First-principles data

When rhombohedral mercury gold titanium nitride HgAu2Ti4N3 [R-3m, rhombohedral] is calculated with r²SCAN, the formation energy is -1.3 eV per atom.

We ran r²SCAN on rhombohedral cesium lanthanum bromide Cs3LaBr6 [R-3c, rhombohedral] and found that its formation energy is -2.2 eV per atom.

We ran r²SCAN on cubic Lu-Tl compound LuTl3 [Pm-3m, cubic] and found that its formation energy is -0.2 eV per atom.

When Pb [Im-3m] is calculated with r²SCAN, the formation energy is 0.0 eV per atom.

We ran r²SCAN+rVV10 on TlInP2Se6 [P-1] and found that its formation energy is -0.4 eV per atom.

We ran r²SCAN+U on cubic manganese molybdenum oxide MnMo2O4 [Fd-3m, cubic] and found that its formation energy is -2.0 eV per atom.

When rhombohedral potassium actinium bromide K3AcBr6 [R-3, rhombohedral] is calculated with r²SCAN0, the formation energy is -2.2 eV per atom.

When trigonal bismuth magnesium gallium sulfide BiMg2GaS5 [P3m1, trigonal] is calculated with r²SCAN, the formation energy is -1.1 eV per atom.

We ran r²SCAN on ScBeAl2 [Cmcm] and found that its formation energy is -0.3 eV per atom.

When NdCu2Zn2Ga4 [P4/mmm] is calculated with r²SCAN, the formation energy is -0.3 eV per atom.

When KScW2O8 [C2/m] is calculated with r²SCAN, the formation energy is -2.7 eV per atom.

When hexagonal potassium molybdenum arsenide K2Mo3As3 [P-6m2, hexagonal] is calculated with GGA-PBE, the formation energy is -0.4 eV per atom.

We ran r²SCAN on orthorhombic LiCoO2 (lithium cobaltate) [Pmma, orthorhombic] and found that its formation energy is -1.7 eV per atom. Experimentally, LiCoO2 (R-3m) has a formation enthalpy of -679.6 kJ/mol (powder, 300 K).

When orthorhombic lutetium cobalt boride LuCoB4 [Cmcm, orthorhombic] is calculated with r²SCAN, the formation energy is -0.6 eV per atom.

When triclinic AlSb2Se2Br5 [P-1, triclinic] is calculated with r²SCAN+D4, the formation energy is -0.8 eV per atom.

We ran r²SCAN on diamond cubic Si [Fd-3m] and found that its formation energy is 0.0 eV per atom.

When hexagonal La-Sn compound La5Sn3 [P6_3/mcm, hexagonal] is calculated with r²SCAN+rVV10, the formation energy is -0.8 eV per atom.

We ran r²SCAN on Zr3Mn2Si3 [Cmcm] and found that its formation energy is -0.8 eV per atom.

When rhombohedral NaSc(CO3)2 [R-3, rhombohedral] is calculated with r²SCAN, the formation energy is -2.2 eV per atom.

When rhombohedral rubidium lithium lutetium oxide RbLiLu2O4 [R-3m, rhombohedral] is calculated with r²SCANh, the formation energy is -3.0 eV per atom.

We ran r²SCAN+rVV10 on orthorhombic cesium mercury tin sulfide Cs2HgSnS4 [Fddd, orthorhombic] and found that its formation energy is -0.9 eV per atom.

We ran r²SCANh on orthorhombic LiBeBN2 [Cccm, orthorhombic] and found that its formation energy is -1.1 eV per atom.

When monoclinic chromium oxide Cr8O11 [P2, monoclinic] is calculated with r²SCAN+U, the formation energy is -2.2 eV per atom.

When CaF2 [P4/nmm] is calculated with GGA-PBE, the formation energy is -3.8 eV per atom. As measured, CaF2 (Fm-3m) has a formation enthalpy of -1219.6 kJ/mol, or -4.2134 eV/atom.

We ran r²SCAN+rVV10 on Ag3SCl [R3] and found that its formation energy is -0.3 eV per atom.

When hexagonal uranium platinum germanide UPtGe [P6_3/mmc, hexagonal] is calculated with r²SCAN, the formation energy is -0.8 eV per atom.

When K2Mn(SO4)2·2H2O [P-1] is calculated with r²SCAN+U, the formation energy is -1.7 eV per atom. In the lab, K2Mn(SO4)2(H2O)2 (phase not stated) shows a formation enthalpy of -743.7 kcal/mol (298 K).

When double perovskite caesium silver indium bromide [Fm-3m, cubic] is calculated with r²SCAN+rVV10, the formation energy is -1.4 eV per atom.

When Lu3YTeSe5 [P1] is calculated with optB86b-vdW, the formation energy is -1.8 eV per atom.

We ran r²SCAN+rVV10 on Gd(OH)2Cl [P4mm] and found that its formation energy is -2.1 eV per atom.

When RbBeCl3 [C2/m] is calculated with r²SCAN+rVV10, the formation energy is -2.0 eV per atom.

We ran r²SCAN+rVV10 on Na3Al2Sn2Bi [Cmcm] and found that its formation energy is -0.2 eV per atom.